{"formula": "NiPdGe2Co4O8", "sg": "C2/m", "xc": "DFT-PBE", "remark": "doubtful", "largest local magnetic moment (spin contribution) [μB]": 0.325}
{"formula": "Ni4Mn8Y", "sg": "I4/mmm", "xc": "DFT-PBE", "largest local magnetic moment (spin contribution) [μB]": 2.990}
{"formula": "rutile CoF2", "observed": "ordered moment = 2.57 μB (rutile, powder, for Co, neutron diffraction)", "xc": "DFT-HSE06", "remark": "not the ground state", "largest local magnetic moment (spin contribution) [μB]": 2.798}
{"formula": "GaMo4Se4S4", "sg": "Cm", "xc": "DFT-PBEsol", "largest local magnetic moment (spin contribution) [μB]": 0.143}
{"formula": "ScMn2BiO6", "sg": "R3", "xc": "DFT (LDA)", "largest local magnetic moment (spin contribution) [μB]": 4.277}
{"formula": "MnZnS2", "sg": "Cm", "case": "+1.5% biaxial strain in the (001) plane", "xc": "LAK", "largest local magnetic moment (spin contribution) [μB]": 4.287}
{"formula": "Ni13Sc3B2", "sg": "P6/mmm", "xc": "DFT-PBE", "largest local magnetic moment (spin contribution) [μB]": 0.320}
{"formula": "Sn3Al2Mn2Sc4", "sg": "Ibam", "xc": "DFT-PBE", "largest local magnetic moment (spin contribution) [μB]": 3.230}
{"formula": "NdLaTe6", "case": "sheet", "xc": "DFT-HSE06", "largest local magnetic moment (spin contribution) [μB]": 3.051}
{"formula": "cubic FeBaO3", "sg": "Pm-3m", "xc": "DFT-HSE06", "largest local magnetic moment (spin contribution) [μB]": 3.717}
{"formula": "Mn3SSe2", "sg": "C2/m", "case": "(010) in-plane biaxial strain of +1.5%", "xc": "DFT-PBE", "largest local magnetic moment (spin contribution) [μB]": 4.117}
{"formula": "ScFeLa2O6", "sg": "P4/mmm", "xc": "DFT-PBEsol", "remark": "doubtful", "largest local magnetic moment (spin contribution) [μB]": 2.226}
{"formula": "CoNaCl3", "sg": "Cmcm", "case": "(001) in-plane biaxial strain of +1.6%", "xc": "PBE+U", "largest local magnetic moment (spin contribution) [μB]": 2.633}
{"formula": "TiFe5La3O14", "sg": "P321", "xc": "PBE+U", "largest local magnetic moment (spin contribution) [μB]": 4.230}
{"formula": "Ti2WHfO8", "sg": "P-4m2", "case": "(110) in-plane biaxial strain of +2%", "xc": "DFT-PBE", "largest local magnetic moment (spin contribution) [μB]": 0.536, "E(ε) − E(0) [meV/atom]": 3.933, "mean biaxial stress (tension positive) [GPa]": 2.775}
{"formula": "Tl2NiAlF7", "sg": "Imma", "xc": "DFT-r2SCAN", "largest local magnetic moment (spin contribution) [μB]": 1.780}
{"formula": "Fe2Cr3LiO8", "sg": "R3m", "xc": "PBE+U", "largest local magnetic moment (spin contribution) [μB]": 4.280}
{"formula": "Al3CoIr2", "sg": "C2/m", "xc": "DFT-PBE", "largest local magnetic moment (spin contribution) [μB]": 0.211}
{"formula": "Ni3K2O4", "sg": "C2/c", "xc": "PBE+U", "largest local magnetic moment (spin contribution) [μB]": 1.760}
{"formula": "CdCl2-type CoCl2", "observed": "ordered moment = 3.1 μB (rhombohedral, for Co, neutron diffraction)", "xc": "DFT-r2SCAN", "largest local magnetic moment (spin contribution) [μB]": 2.554}
{"formula": "FeRuBa2O6", "sg": "P-3m1", "xc": "PBE+U", "largest local magnetic moment (spin contribution) [μB]": 4.240}
{"formula": "Fe2ReO6", "sg": "P42/mnm", "xc": "DFT-r2SCAN", "largest local magnetic moment (spin contribution) [μB]": 4.030}
{"formula": "BiPrSe2Cl2", "sg": "P4mm", "xc": "TPSS", "largest local magnetic moment (spin contribution) [μB]": 1.908}
{"formula": "CoCs2C2O6", "sg": "Fdd2", "xc": "DFT-r2SCAN", "largest local magnetic moment (spin contribution) [μB]": 2.630}